Simulation summary

Au2Se7Sr8 [R-3m] by HSE06 → computed band gap E_g 0.81 eV
ilmenite-type O3TiZn [R-3] by PBE0 → computed band gap E_g 5.62 eV [measured: band gap 3.1 eV]
Ca3GeO [Pnma] by r2SCAN → computed band gap E_g 0.43 eV [measured: Ca3GeO (Imma): band gap 0.8 eV (powder, diffuse reflectance)]
Cs2TlYI6 [P21/c] by HSE06 → computed band gap E_g 3.72 eV
Nb4O5 [P42/nmc] by HSE06 → computed band gap E_g 0.86 eV
SSe4Zn5 [R3m] by HSE06 → computed band gap E_g 2.46 eV [measured: ZnS0.2Se0.8 (P63mc): band gap 2.84 eV (nanostructure, UV-vis absorption edge)]
AsCdRb [P63/mmc] by HSE06 → computed band gap E_g 0.49 eV
CaZrBi2 [P-3m1] by r2SCAN+rVV10 → computed band gap E_g 0.00 eV
MnNaO6WY [Pc] by HSE06 → computed band gap E_g 3.29 eV
Bi30CrGdS8Se40 [P1] by r2SCAN+rVV10 → computed band gap E_g 0.47 eV
Al7Lu8O24Y [P-1], no spin by PBE0 → computed band gap E_g 7.92 eV
Ge8O47TeTi16 [P1], no spin by HSE06 → computed band gap E_g 3.24 eV
Ge6Pa4Re7 [Im-3m] by r2SCAN → computed band gap E_g 0.00 eV
B4O8Th [C2/c] by HSE06 → computed band gap E_g 6.95 eV
F2Hg [P42/mnm] by HSE06 → computed band gap E_g 2.71 eV
BeAl2O4 [Pnma] by DD-r2SCANH → computed band gap E_g 10.45 eV [measured: band gap 9.0 eV (chrysoberyl, single crystal)]